First-principles data

Q: What does r2SCAN+D4 give for 4H-SiC (P63mc) (started as P63mc)?
A: The computed bandgap energy is 2.6 eV.
Measurements on it find a band gap of 3.2 eV (4H, scanning tunnelling spectroscopy).

Q: What does HSE06@PBE give for Mg6S3SeTe2 (Pmm2)?
A: The computed bandgap energy is 2.7 eV.

Task: estimate the HSEsol result for HfVSe4 (Pc).
Answer: computed bandgap energy 0.0 eV

Task: estimate the HSE06 result for GeBi2S2Te2 (Cm).
Answer: computed bandgap energy 0.5 eV